CaK2Se2 (P-3m1) | LDA | calculated electronic band gap 2.2 eV
titanite-type CaSi2O5 (C2/c) | HSE06 | calculated electronic band gap 6.9 eV
Sc4BSb2 (No. 139) | PBEsol | calculated electronic band gap 0.0 eV
Zr2Ir2Cu (C2/c), on the lattice of Zr2Co2Cu | HSE06 | calculated electronic band gap 0.0 eV
Ca3Ga4Si2 (No. 12), +1% uniaxial strain along [100] | LDA | density of electronic states g(E) within roughly 0.2 eV on either side of the Fermi level 0.301 states/eV per atom
CdGeSe (No. 156) | mBEEF | density of electronic states g(E) within roughly 0.2 eV on either side of the Fermi level 0.308 states/eV per atom | mean magnitude of the group velocity on the Fermi surface 6.785 10⁵ m/s
CeSn (No. 141) | PBEsol | V/N 26 A^3/atom
Sc5Bi4S (No. 139) | LDA (remark: doubtful: it includes the strain energy of another functional's geometry) | formation enthalpy -1.0 eV per atom
V4AuAlB2 (No. 187) | PBEsol | V/N 12 A^3/atom
Mg3La3Pt2Pd (No. 189) | r²SCAN | a 7.702 Å | unit cell dimension c 4.140 Å | ρ_calc 7.700 g cm⁻³ | average nearest-neighbor distance 2.926 Å
YCu3Al2 (No. 65) | r²SCAN | density of electronic states g(E) within roughly 0.2 eV on either side of the Fermi level 0.377 states/eV per atom
Ir3NiSi2 (Ibam) | HSE06 (remark: doubtful: it includes the strain energy of another functional's geometry) | energy relative to the ordered P-4m2 structure 7.586 meV/atom
YGeNO2 (No. 24) | HSE06 | calculated E_g^dir 2.513 eV
CoRh6Pt (P4/mmm) | BEEF-vdW | density of electronic states g(E) within roughly 0.4 eV on either side of the Fermi level 1.444 states/eV per atom | largest local magnetic moment (spin contribution) 1.733 Bohr magnetons
ScAg3As2O8 (C2/m), +2.4% biaxial strain in the (100) plane | HSE06 | electron effective mass 0.40 m_0
Ti4Al3 (No. 191), +1% uniaxial strain along [11-20] | SevenNet-0 (machine-learned potential) | V/N 17 A^3/atom
zinc antimonate (No. 162) | PBEsol | electron effective mass 0.22 m_0
Au2Ag6As (No. 71) | PBEsol | V/N 17 A^3/atom
HfCrIr6 (No. 123) | r²SCAN | V/N 15 A^3/atom
SrLaAlO4 (I4mm) | TPSS (remark: doubtful) | direction-averaged hole mass m_h (harmonic mean) 1.389 m_0
ordered PbS0.8Se0.2 (No. 87) | LDA (remark: doubtful: the gap is so narrow that the bands may be inverted) | electron effective mass 0.12 m_0
DyCsSe2 (No. 166) | HISS (remark: doubtful: the run may have ended in a false, metastable or unconverged electronic or spin state) | calculated electronic band gap 0.0 eV
Au2InSn (No. 6), Pm order with 0% unlike pairs | r²SCAN | calculated electronic band gap 0.0 eV
In2TiN3 (No. 65) | MACE-MPA-0 (machine-learned potential) | formation enthalpy -0.2 eV per atom
B2 AgLa | optB88-vdW | V/N 27 A^3/atom [measured: volume 26.58 Å³/atom (diffraction)]
Rh2ZnCoBi8 (No. 139) | PET-OMat-S (machine-learned potential) | C44 13.16 GPa | VRH Poisson's ratio 0.367 | longitudinal sound velocity v_l (polycrystalline) 2.948 km s⁻¹ | polycrystalline transverse sound velocity 1.353 km s⁻¹ | elastic-constant Debye temperature T_D 153.1 K
LaNiCd (P-62m), on the lattice of LaNiIn | vdW-DF2 | density of electronic states g(E) within roughly 0.2 eV on either side of the Fermi level 0.835 states/eV per atom
MnFe2B4 (No. 71) | LDA | density of electronic states g(E) within roughly 0.2 eV on either side of the Fermi level 0.748 states/eV per atom | spin polarization P close to the Fermi level -14.02 % | largest local magnetic moment (spin contribution) 0.817 Bohr magnetons
calcium squarate (No. 141), +1.6% uniaxial strain along [100] | LAK (remark: doubtful) | direction-averaged hole mass m_h (harmonic mean) 3.191 m_0
Sc3RhGaAl2SnGe (Ima2) | LDA | density of electronic states g(E) within roughly 0.4 eV on either side of the Fermi level 0.372 states/eV per atom
NbIrGa5 (No. 123), at 15 GPa | r²SCAN | density of electronic states g(E) within roughly 0.2 eV on either side of the Fermi level 0.404 states/eV per atom
MgTiZn (No. 129), on the lattice of MgHfZn | r²SCAN | average nearest-neighbor distance 2.814 Å | mean bond length between the Ti site and its 13 nearest neighbours 2.971 Å